Computed values

| formula | space group | case | functional | remark | result | measured |
|---|---|---|---|---|---|---|
| D1a WNi4 | - | under uniaxial strain of +1.2% in the [110] direction | PBEsol | - | mean atomic volume 11.3 Å3/atom | unstrained WNi4 (I4/m): volume 11.67 Å³/atom (diffraction) |
| Li2RaGeSe4 | I-42m | - | HSE06 | - | calculated VBM–CBM gap 2.41 eV | - |
| CdI2-type silicon(IV) sulfide | P-3m1 | under uniaxial strain of +1.5% in the [11-20] direction | rev-vdW-DF2 | - | lowest optical-branch frequency at the BZ center (negative for an imaginary mode) 225.4 cm^-1 | - |
| BaVNiP2 | I-4m2 | - | optB88-vdW | - | density of electronic states g(E) within roughly 0.2 eV on either side of the Fermi level 0.430 states/eV per atom; electron spin polarization in an energy window around E_F 51.84 %; largest local spin magnetic moment μ_spin 0.959 μ_B | - |
| IrCuAl2 | P63mc | - | PBEsol | - | incompressibility 159 GPa | - |
| ScAl7N8 | P3m1 | - | SCAN | - | mean atomic volume 10.8 Å3/atom | - |
| MnRuPdAl | F-43m | - | HSE06 | not the ground state | mean atomic volume 14.0 Å3/atom | - |
| YGe3 | Cmcm | (010) biaxial strain, ε = +2.4% | PBEsol | - | density of electronic states g(E) within roughly 0.2 eV on either side of the Fermi level 0.348 states/eV per atom; elastic strain energy 11.53 meV atom⁻¹; mean biaxial stress (tension positive) 3.636 GPa | - |
| FrNa4Br5 | Immm | - | PBEsol | doubtful | direction-averaged hole mass m_h (harmonic mean) 0.785 m_0 | - |
| MgHg2Zn3S6 | P3m1 | under 2 GPa | evGW0@r2SCAN | - | calculated lowest direct bandgap 2.022 eV | - |
| SrMnCoAs2 | F222 | - | HSE06 | doubtful | mean atomic volume 21.8 Å3/atom | - |
| Ag2InAlO2Se2 | P1 | - | HSE06 | - | calculated VBM–CBM gap 1.17 eV | - |
| Y2ScInN4 | Pmm2 | under uniaxial strain of -3.6% in the [001] direction | AK13 | - | calculated lowest direct bandgap 1.353 eV | - |
| Zr3Pd | Pm-3n | - | PET-OMat-S (machine-learned potential) | - | Hill shear modulus 15.28 GPa; Young's modulus (Voigt–Reuss–Hill average) 43.70 GPa; elastic stiffness constant C11 178.6 GPa; elastic stiffness constant C12 66.54 GPa; elastic stiffness constant C44 3.71 GPa; isotropic Poisson ratio (VRH) 0.430 | - |
| Ti4ZrV3Ge4 | I-42m | - | r²SCAN | - | incompressibility 146 GPa | - |
| AgCuAl2S4 | I-42m | - | PET-OMat-S+D3(BJ) (machine-learned potential) | - | incompressibility 83 GPa | - |